Calculated properties

Compound & Space group & Case & expt. & Theory & Remark & Average volume per atom [Å³ per atom] \\
\hline
AuBa$_{2}$O$_{4}$ & I4/mmm, No. 139 & - & - & SevenNet-l3i5 (machine-learned potential) & - & 17.2 \\
3R-molybdenum(IV) telluride & R3m, No. 160 & P = 3 GPa & MoTe2 (P63/mmc) at ambient pressure: volume = 24.96 Å³/atom (diffraction) & r2SCAN+rVV10 & - & 24.2 \\
AlSnInSc & P$\bar{1}$, No. 2 & - & - & r2SCAN & - & 21.3 \\
ZrSeTe & P$\bar{3}$m1, No. 164 & - & - & rVV10 & - & 28.8 \\
Cu$_{4}$ZrIn & F$\bar{4}$3m, No. 216 & - & - & PET-OMat-S (machine-learned potential) & - & 14.9 \\
GaB$_{2}$NAs$_{2}$ & P3m1, No. 156 & - & - & PBEsol & - & 13.0 \\
AlB$_{4}$N$_{5}$ & I$\bar{4}$, No. 82 & P = 6 GPa & - & r2SCAN & - & 6.6 \\
SrMg3O4 & Pm-3m & - & - & PBEsol & - & 11.9 \\
SnMgLi$_{2}$Te$_{4}$ & P2/m, No. 10 & - & - & PBEsol & - & 25.6 \\
Bi$_{2}$Ag$_{5}$Cs & P3m1, No. 156 & - & - & r2SCAN & - & 28.7 \\
Al$_{2}$Ga$_{2}$In$_{3}$P$_{7}$ & I$\bar{4}$m2, No. 119 & - & - & PET-MAD-S 1.6+D3(BJ) (machine-learned potential) & - & 22.2 \\
Ba4Zr3PbO12 & Im-3m & +1.6% uniaxial strain along [111] & - & PBEsol & - & 14.9 \\
YAu2Cd & Fm-3m & - & - & PBEsol & - & 20.1 \\
ordered W$_{0.75}$Mo$_{0.25}$S$_{1.25}$Se$_{0.75}$ & P3m1, No. 156 & uniaxial strain ε = -0.8% along [11$\bar{2}$0] & - & GFN1-xTB (tight binding) & doubtful: it relaxed to a cell whose proportions differ from the given one's by over 8% & 17.7 \\
ordered In$_{0.4}$Ga$_{0.2}$Al$_{0.4}$As & R3m, No. 160 & - & - & PBEsol & - & 24.9 \\
HgPbSnO$_{2}$Cl$_{2}$ & Cm, No. 8 & - & - & mBEEF & - & 23.3 \\